Calculated properties

| compound | symmetry | system | expt. | functional | remark | result |
|---|---|---|---|---|---|---|
| cubic cesium silver bismuth bromide | - | (001) plane strained biaxially by +1.5% | unstrained Cs2AgBiBr6 (elpasolite (double perovskite), Fm-3m): band gap = 2.19 eV (powder, indirect) | HLE17 | - | calculated energy band gap 2.31 eV |
| YMgRh$_{2}$Ge$_{2}$ | P$\bar{3}$m1 | - | - | HSE06 | - | calculated energy band gap 0.00 eV |
| ZrSiC$_{2}$ | P3m1 | P = 5 GPa | - | SOGGA11 | without LO-TO splitting | highest optical phonon frequency at Γ 802 cm-1 |
| zinc tungstate | I4$_{1}$/a | - | ZnWO4 (P2/c): volume = 11.03 Å³/atom (diffraction) | rVV10 | - | cell volume per atom 11.7 Å³ per atom |
| Cd$_{2}$Si$_{2}$AsN$_{3}$ | C2 | - | - | PBEsol | - | cell volume per atom 14.2 Å³ per atom |
| gadolinium niobate | I4$_{1}$/amd | - | - | SevenNet-l3i5 (machine-learned potential) | without LO-TO splitting | highest optical phonon frequency at Γ 865 cm-1 |
| KRbLaYTe$_{2}$S$_{2}$ | P2/m | - | - | MACE-MPA-0 (machine-learned potential) | - | G$_{VRH}$ 18.01 GPa; Young's modulus E in the Hill approximation 44.57 GPa; highest Γ-point phonon frequency of the simulation cell 214.1 cm-1; Poisson's ratio (Voigt–Reuss–Hill average) 0.237; longitudinal sound speed in the polycrystalline material 3.604 km s⁻¹; transverse elastic wave velocity in the polycrystal 2.115 km s⁻¹ |
| BeAu$_{2}$SiS$_{4}$ | I$\bar{4}$ | - | - | PBEsol | - | cell volume per atom 18.3 Å³ per atom |
| GaAl4Sb2As3 | R3m | - | - | HSE06 | - | calculated lowest direct band-gap energy E$_{dir}$ 0.653 eV; directionally averaged hole effective mass (harmonic mean) 0.251 mₑ |
| MgHfIrZn | F-43m | - | - | optB88-vdW | - | lowest q = 0 optical phonon frequency ν$_{opt}$ (minus sign if imaginary) 100.3 cm-1 |
| SiC$_{3}$N$_{4}$ | Pm | - | - | r2SCAN+D3(BJ) | - | directionally averaged hole effective mass (harmonic mean) 0.702 mₑ; highest Γ-point phonon frequency of the simulation cell 1265 cm-1; energy relative to the composition-weighted average of CN and SiN in their Pnnm forms 231.7 meV per atom |
| AuScS$_{2}$ | R$\bar{3}$m | - | - | r2SCAN | - | cell volume per atom 22.8 Å³ per atom |
| Föppl-structure lithium peroxide | - | sheared by +4.5% between the [0001] and [11$\bar{2}$0] axes | - | LDA | - | elastic strain energy 2.192 meV per atom; shear stress component 2.046 GPa |
| Na2SrOsO6 | Fm-3m | - | - | HSE06 | - | calculated lowest direct band-gap energy E$_{dir}$ 2.033 eV |
| BeTe | F-43m | +1.5% uniaxial strain along [001], other dimensions held | unstrained BeTe (zinc blende, F-43m): smallest direct gap = 4.1 eV (300 K, optical reflection) | HSE06 | - | calculated lowest direct band-gap energy E$_{dir}$ 4.473 eV |
| Ca$_{2}$ThS$_{4}$ | Cmmm | under uniaxial strain of -3% in the [001] direction | - | PBEsol | - | cell volume per atom 26.2 Å³ per atom |